{"formula": "Zn5S4Te", "sg": "P3m1", "case": "-3% uniaxial strain along [1-100], other dimensions held", "xc": "HSE12s", "computed band gap [eV]": 1.0}
{"formula": "CaSnF6", "sg": "P312, trigonal", "case": "at 8 GPa", "xc": "optB88-vdW", "computed band gap [eV]": 5.9}
{"formula": "Mg2La3Zn", "sg": "Cmmm, orthorhombic", "xc": "HSE06", "computed band gap [eV]": 0.0}
{"formula": "AgAlSe2", "sg": "P-4m2", "lab value": "AgAlSe2 (I-42d): band gap 2.55 eV", "xc": "ωB97X", "computed band gap [eV]": 6.3}
{"formula": "ScCu4Cd", "sg": "F-43m, cubic", "case": "-1.2% biaxial strain in the (110) plane", "xc": "HSE06", "computed band gap [eV]": 0.0}
{"formula": "Ag2Cu2TiTe4", "sg": "I-42m", "case": "+1.5% biaxial strain in the (001) plane, other dimensions held", "xc": "r2SCAN", "computed band gap [eV]": 1.2}
{"formula": "Hf4N", "sg": "Cmmm", "xc": "TPSS", "computed band gap [eV]": 0.0}
{"formula": "Ba2LuPO6", "sg": "Fm-3m, cubic", "xc": "r2SCAN", "computed band gap [eV]": 5.2}
{"formula": "BaGe2", "sg": "P-3m1", "lab value": "BaGe2 (orthorhombic, Pnma): band gap 1.0 eV", "xc": "PBEsol", "computed band gap [eV]": 0.0}
{"formula": "ScHfTi2O4", "sg": "P2/m", "case": "on the lattice of ScHfTi2N4", "xc": "MS2", "computed band gap [eV]": 0.0}
{"formula": "Cs2Rb2AuBr3", "sg": "Cmmm, orthorhombic", "xc": "HSE06", "computed band gap [eV]": 3.9}
{"formula": "MgZn3S3Te", "sg": "Pmn21, orthorhombic", "xc": "DD-PBE0", "computed band gap [eV]": 3.3}
{"formula": "CoFe8", "sg": "I4/mmm, tetragonal", "xc": "HSE06", "computed band gap [eV]": 0.0}
{"formula": "Sr6AuN", "sg": "C2/m", "xc": "LDA", "computed band gap [eV]": 0.0}
{"formula": "Ba2CN2BrI", "sg": "Cm, monoclinic", "xc": "r2SCAN", "computed band gap [eV]": 4.3}
{"formula": "MgTlSbCl6", "sg": "P312", "xc": "HSE06", "computed band gap [eV]": 4.0}
{"formula": "Ga5Al3TeSe7", "sg": "P3m1, trigonal", "case": "-0.75% biaxial strain in the (0001) plane", "xc": "HLE16", "computed band gap [eV]": 1.1}
{"formula": "Sn5S3Te2", "sg": "C2/m, monoclinic", "case": "on the lattice of Pb5S3Te2", "xc": "AK13", "computed band gap [eV]": 0.7}
{"formula": "TiWC2", "sg": "R3m, rhombohedral", "xc": "HSE06", "computed band gap [eV]": 0.0}
{"formula": "In5P4Sb", "sg": "Imm2", "case": "-3.6% biaxial strain in the (100) plane", "xc": "HISS+SOC", "computed band gap [eV]": 1.4}
{"formula": "HfTiPt2W2", "sg": "Imm2, orthorhombic", "xc": "HSE03", "computed band gap [eV]": 0.0}
{"formula": "VGe2", "sg": "P6222", "xc": "HSE06", "computed band gap [eV]": 0.0}
{"formula": "Zr4P2Se3S", "sg": "Pm, monoclinic", "case": "-2.25% uniaxial strain along [100], other dimensions held", "xc": "HSE06+D3(BJ)", "computed band gap [eV]": 0.0}
{"formula": "CdAg2SnTe4", "sg": "I-42m, tetragonal", "xc": "r2SCAN", "computed band gap [eV]": 0.1}
{"formula": "Rb4KH5", "sg": "R-3m", "case": "-3% biaxial strain in the (0001) plane, other dimensions held", "xc": "AM05", "computed band gap [eV]": 2.8}
{"formula": "SrCaAgAs", "sg": "F-43m, cubic", "xc": "HSE06", "computed band gap [eV]": 0.2}
{"formula": "CdMg3S3Se", "sg": "R3m, rhombohedral", "xc": "HSE06", "computed band gap [eV]": 3.3}
{"formula": "ScGa2Al2N5", "sg": "R3m, rhombohedral", "xc": "evGW0@PBEsol", "computed band gap [eV]": 3.9}
{"formula": "BaCa", "sg": "Fd-3m, cubic", "xc": "HSE06", "computed band gap [eV]": 0.0}
{"formula": "BaAg3Ga", "sg": "I4mm, tetragonal", "xc": "AM05", "computed band gap [eV]": 0.0}
{"formula": "NbCoIrSi2", "sg": "I-4m2, tetragonal", "xc": "HSE06", "computed band gap [eV]": 0.0}
{"formula": "MgZn3S2Se2", "sg": "R-3m", "xc": "HSE06", "computed band gap [eV]": 0.4}